M08-SO run on HgO (P3221) finished: computed band gap Eg = 5.33 eV; vs expt.: HgO (Pnma): band gap = 1.9 eV (powder)
BEEF-vdW run on tetragonal V2FePd5 (I4/mmm) finished: atomic volume = 14.7 Å³ per atom
SCAN0 run on tetragonal In5P2AsSb2 (I-4m2) finished: computed Eg (direct) = 0.983 eV
DD-r2SCANH run on orthorhombic PbSnS2 (Amm2) finished: computed band gap Eg = 1.03 eV; vs expt.: PbSnS2 (Pnma): optical gap = 1.05 eV
SevenNet-0 (machine-learned potential) run on monoclinic TaAsO (P21/c) (remark: doubtful: it relaxed to a cell whose proportions differ from the given one's by over 8%; without LO-TO splitting) finished: top zone-centre optical mode = 512 cm⁻¹
TM run on Ta5Al (Cmmm) finished: N(E) within ~0.2 eV of EF = 0.966 states/eV per atom
vdW-DF3-opt2 run on hexagonal KAlSi (P63/mmc) finished: atomic volume = 27.9 Å³ per atom
DFT (PBEsol) run on rhombohedral TiMoC (R-3m) finished: computed band gap Eg = 0.00 eV
SCAN+rVV10 run on orthorhombic YCo2Ni2Sn (Cmmm) finished: N(E) within ~0.4 eV of EF = 0.710 states/eV per atom, spin polarization ratio near the Fermi energy = -16.92 %, highest spin moment of any atom = 1.748 μ_B
r2SCAN+D3(BJ) run on tetragonal Bi2OS2 (P4/nmm), +2.25% shear, axes [001] and [100] finished: wavenumber of the lowest-lying optical phonon at the Brillouin zone centre (negative if imaginary) = 24.55 cm⁻¹
DFT (PBEsol) run on trigonal BaCdO2 (P3121) finished: G_VRH = 17.46 GPa, Young's modulus (Voigt–Reuss–Hill average) = 48.66 GPa, C11 = 105.7 GPa, C12 = 74.97 GPa, C13 = 57.47 GPa
DFT (PBEsol) run on Ba2Al2O5 (C2/m) (remark: doubtful: two programs disagree under PBEsol) finished: direction-averaged hole mass mh (harmonic mean) = 2.752 m_e
DFT (r2SCAN) run on CuAu-type CuInS2, (001) plane strained biaxially by -0.5% finished: computed band gap Eg = 0.34 eV; vs expt.: unstrained CuInS2 (chalcopyrite, I-42d): band gap = 1.55 eV (single crystal, optical absorption)
hybrid DFT (HSE06) run on tetragonal BaGa2O4 (I41/a) finished: atomic volume = 14.0 Å³ per atom
vdW-DF2 run on monoclinic CsKLi2ZrSe4 (P2) finished: atomic volume = 32.9 Å³ per atom
PET-OMAD-S (machine-learned potential) run on tetragonal ZnBAlS4 (I-4) finished: ΔEf = -0.77 eV/atom
DFT (PBEsol) run on hcp Ca finished: C33 = 41.99 GPa, C44 = 8.03 GPa, max. Γ phonon freq. (computed cell) = 160.6 cm⁻¹, polycrystalline Poisson's ratio ν (Hill average) = 0.277, vL (polycrystal) = 4.339 km s⁻¹, transverse acoustic velocity vT in polycrystalline form = 2.409 km s⁻¹; vs expt.: Ca (Fm-3m): Poisson's ratio = 0.3 (polycrystal, 298 K); Ca (α (Cu type, fcc), Fm-3m): longitudinal speed of sound = 4180 m/s, transverse speed of sound = 2210 m/s
hybrid DFT (HSE06) run on monoclinic Ba2WO5 (C2/c) (remark: doubtful) finished: direction-averaged hole mass mh (harmonic mean) = 1.993 m_e
DFT (PBEsol) run on rhombohedral AgCuF6 (R-3), (11-20) plane strained biaxially by +1.2% (remark: without LO-TO splitting) finished: top zone-centre optical mode = 531 cm⁻¹
TM run on rock-salt ZrN (Fm-3m), -1.5% biaxial strain in the (111) plane finished: N(E) within ~0.2 eV of EF = 0.325 states/eV per atom, average vF = 10.05 10⁵ m/s, ħω_p (directional average) = 8.692 eV, ħω_p,ab = 8.704 eV, intraband plasma frequency ωp (E ∥ c) = 8.666 eV, ρ0λ averaged over transport directions = 6.852 10⁻¹⁶ Ω m²; vs expt.: ZrN (Fm-3m): plasma energy = 8.08 eV (film, Drude-Lorentz fit to a published dielectric function), plasma energy = 8.07 eV (at room temperature, by spectroscopic ellipsometry, on an epitaxial film), plasma energy = 7.35 eV (film, 295 K, Drude-Lorentz fit to published optical spectra)
r2SCAN+D3(BJ)-ATM run on tetragonal MgO (P42/mnm) (remark: without LO-TO splitting) finished: top zone-centre optical mode = 630 cm⁻¹; vs expt.: MgO (rocksalt, Fm-3m): highest zone-centre phonon = 396 cm⁻¹ (single crystal, 300 K, infrared spectroscopic ellipsometry)
hybrid DFT (HSE06) run on monoclinic Cu2CdSiSeTe3 (Cm) finished: atomic volume = 26.8 Å³ per atom
r2SCAN0 run on trigonal B3PAsSb (P3m1), (0001) plane strained biaxially by -1.5% finished: computed Eg (direct) = 3.275 eV
DFT (PBEsol) run on orthorhombic HgZnSe2 (Pmn21) finished: G_VRH = 19.87 GPa, Young's modulus (Voigt–Reuss–Hill average) = 53.35 GPa, polycrystalline Poisson's ratio ν (Hill average) = 0.343, vL (polycrystal) = 3.458 km s⁻¹, transverse acoustic velocity vT in polycrystalline form = 1.692 km s⁻¹, Debye characteristic temperature from elastic data = 192.6 K
r2SCAN+D3(BJ)-ATM run on monoclinic SrCaAl2Si2O8F2 (C2) finished: direction-averaged hole mass mh (harmonic mean) = 2.999 m_e, max. Γ phonon freq. (computed cell) = 966.9 cm⁻¹, enthalpy of mixing ΔH_mix from the C2/c end members CaAlSiO4F and SrAlSiO4F = 1.036 meV/atom
LAK run on BaPdGa3 (I4mm) finished: ΔEf = -0.55 eV/atom
DFT (r2SCAN) run on rhombohedral Sc2SeS (R3m) finished: unit cell dimension a = 3.684 Å, c-axis length = 19.41 Å, mass density = 4.388 g cm⁻³, mean nearest-neighbor separation = 2.609 Å, average distance from Sc to its 6 nearest neighbors = 2.676 Å
hybrid DFT (HSE06) run on cubic Y4SbAs3 (Pm-3m) (remark: doubtful: it includes the strain energy of another functional's geometry) finished: ΔEf = -1.67 eV/atom
DFT (PBEsol) run on InB3N4 (P-43m) finished: electron band mass = 0.93 m_e
BEEF-vdW run on cubic HfTi3CN3 (Pm-3m), constrained to the HfZr3CN3 lattice finished: N(E) within ~0.2 eV of EF = 0.485 states/eV per atom
DFT (r2SCAN) run on monoclinic BaSr3Li4Sb4 (C2/m) (remark: without LO-TO splitting) finished: top zone-centre optical mode = 376 cm⁻¹
mBEEF run on tetragonal CaAgMgSi2 (I-4m2) finished: atomic volume = 19.8 Å³ per atom